Computed values

r²SCAN+D3(BJ) predicts that RbAuC2 (P4/mmm) has a calculated energy band gap of 2.2 eV.
DFT (r2SCAN) predicts that Pt3Rh3Mg4In2 (P4/mmm) ((1+1) SL) has a calculated energy band gap of 0.0 eV.
hybrid DFT (HSE06) gives NpAlGa (P6/mmm) (1 + 1 superlattice) a calculated energy band gap of 0.0 eV.
mBJ predicts that GeSc2S2Te2 (Imm2) has a calculated energy band gap of 0.1 eV.
TPSSh gives La4Se3S3 (P-1) ((2+2) SL) a calculated energy band gap of 1.3 eV.
hybrid DFT (HSE06) gives PtAlIn (P4/nmm) ((1+1) SL) a calculated energy band gap of 0.0 eV.
evGW0@r²SCAN predicts that Rb2AgAuC4 (Pmmm) ((1+1) SL) has a calculated energy band gap of 4.1 eV.
DFT (PBEsol) predicts that Heusler FeCo2Ge (Fm-3m) has a calculated energy band gap of 0.0 eV.
hybrid DFT (HSE06) gives IrSnPb (P4/nmm) ((1+1) SL) a calculated energy band gap of 0.0 eV.
DFT (PBEsol) predicts that Ti2Cu3Ag3 (P21/m) (2 + 2 superlattice) has a calculated energy band gap of 0.0 eV.
HSE12s gives Cs3RbK2BiAs (P3m1) ((2+2) SL) a calculated energy band gap of 0.4 eV.
r²SCAN+rVV10 gives wurtzite ZnO (P63mc) a calculated energy band gap of 1.2 eV. In experiments on ZnO (P63mc), the band gap is 3.2 eV (wurtzite).
hybrid DFT (HSE06) gives InGaAsSb (P2221) a calculated energy band gap of 0.2 eV.
WC gives GeScBiS2Te2 (Imm2) ((1+1) SL) a calculated energy band gap of 0.0 eV.
PBEsol+DMFT gives HfMoTa2O8 (P2/m) ((2+2) SL) a calculated energy band gap of 0.0 eV.
AM05 gives Sc3Ru2Co (Cmmm) a calculated energy band gap of 0.0 eV.
DFT (LDA) gives Ti2SeS (P-6m2) ((1+1) SL) a calculated energy band gap of 0.0 eV.
HISS gives Gd2VAsO8 (I-4m2) (1 + 1 superlattice) a calculated energy band gap of 5.8 eV.
DFT (r2SCAN) predicts that Pd2Pt2SiGe (P3m1) ((1+1) SL) has a calculated energy band gap of 0.0 eV.
hybrid DFT (HSE06) gives ScSbIn2O6 (R3) ((2+2) SL) a calculated energy band gap of 2.5 eV.
hybrid DFT (HSE06) predicts that Ta2Te2Se3S3 (Pm) ((1+1) SL) has a calculated energy band gap of 0.0 eV.
DD-r²SCANH gives YBiO3 (P-3m1) (2 + 2 superlattice) a calculated energy band gap of 3.6 eV. Experiment gives YBiO3 (defective fluorite-type cubic, Fm-3m) a smallest direct gap of 3.6 eV (film, spectroscopic ellipsometry and optical transmission).
hybrid DFT (HSE06) predicts that LaAuO3 (Ama2) has a calculated energy band gap of 3.4 eV.
HSE12s gives InAl2NP2 (P3m1) a calculated energy band gap of 0.8 eV.
AM05 predicts that TaCr2 (Fd-3m) has a calculated energy band gap of 0.0 eV.
DFT (PBEsol) predicts that VZnAl2 (I-4m2) has a calculated energy band gap of 0.0 eV.
DFT (r2SCAN) predicts that a two-dimensional structure of ZrSeHI (180°-twisted bilayer, Se-on-I stacking) has a calculated energy band gap of 0.5 eV.
DD-r²SCANH gives NbSeSH (R3m) ((2+2) SL) a calculated energy band gap of 2.1 eV.
HSE06+D3(BJ) gives Hf2I5Br (Amm2) a calculated energy band gap of 0.0 eV.
r²SCANh predicts that CaLaCuSe3 (P21/m) has a calculated energy band gap of 1.4 eV.
hybrid DFT (HSE06) gives AuInGeSe4 (I-4) a calculated energy band gap of 1.3 eV.
rVV10 gives MoCoIr2 (P4/mmm) a calculated energy band gap of 0.0 eV.